DFT results

PBE gives orthorhombic MoW2Nb [Pmmm] (-1.5% biaxial strain in the (001) plane) a density of states within about 0.2 eV of the Fermi level of 0.436 states/eV per atom, a mean Fermi velocity of 7.435 10⁵ m/s and a mean in-plane stress, positive in tension of -7.029 GPa. PBE predicts that trigonal ordered Hg0.25Zn0.75S [P3m1] has a lowest optical phonon at the zone centre (negative if imaginary) of 32.56 cm⁻¹. optB88-vdW gives monoclinic Ga2AlBN4 [Pm] an electron effective mass of 0.29 m_e. PBE+D3(BJ) predicts that monoclinic SbTaF8 [C2/m] has a theoretical smallest direct gap of 1.235 eV. r2SCAN gives NiAs-type vanadium monosulfide [P63/mmc] a volume of 13.3 Å³/atom. Measurements on VS (P63/mmc) find a volume of 14.21 Å³/atom (diffraction). rev-vdW-DF2 predicts that trigonal TiWSeTe3 [P3m1] (at 1 GPa) has a volume of 24.3 Å³/atom. MS2 gives calcite-type InBO3 [R-3c] a hole mass (harmonic mean over directions) of 1.540 m_e. PBEsol predicts that tetragonal ZrHfSi2O8 [I-4m2] has a theoretical smallest direct gap of 4.956 eV.